DFT results

We ran HSE06 on Au1 Cs1 in Cmcm and found that its calculated min. direct gap is 0.43 eV, its calculated electronic band gap Eg with SOC included is 0.35 eV and its calculated minimum vertical band gap in the presence of SOC is 0.47 eV. Experiment gives Au1 Cs1 (Pm-3m) an optical gap of 2.6 eV (optical absorption). We ran r²SCAN shifted to the HSE06 gap on Er1 Mg1 S4 Y1 in Imma and found that its refractive index n (λ → ∞) is 2.24, its ε∞ is 5.01, its RI at 589 nm is 2.35, its optical anisotropy Δn in the long-wavelength limit is 0.002, its birefringence at a wavelength of 589 nm is 0.003 and its Abbe no. is 15. When Mn1 Rb1 Se2 in I4̄m2 is calculated with r²SCAN+rVV10, the Mn–Se nearest-neighbor distance is 2.45 Å and the Rb–Se nearest-neighbor distance is 3.50 Å. When Ba2LaF8 in Immm is calculated with r²SCAN, the CIELAB lightness L* is 21, the colour parameter a* is 5, the b* (CIELAB color) is 0.00 and the CIELAB chroma C* is 5. When Ba2 O6 Pt1 Y1 in Fm3̄m is calculated with r²SCAN, the E_f is -2.51 eV atom⁻¹. We ran r²SCAN on Rh2 S3 in R3̄c and found that its splitting of the top two valence bands is 0.18 eV. We ran r²SCAN on Au1 Ca1 Ga1 Zn2 in Imm2 and found that its unscreened plasma frequency is 6.38 eV, its square root of the mean-square Fermi velocity is 8.35 ×10⁵ m/s, its resistivity–mean free path product (ρλ) is 10.6 ×10⁻¹⁶ Ω m², its lowest plasma frequency ωp is 5.87 eV, its maximum Drude plasma frequency is 6.68 eV and its electrical resistivity times electron mean free path (ρ·λ) for transport along the best axis is 9.38 ×10⁻¹⁶ Ω m². We ran r²SCAN on Ba3Au2Zn2 in Immm and found that its electronic density of states N(EF) with SO coupling is 0.71 per eV per atom.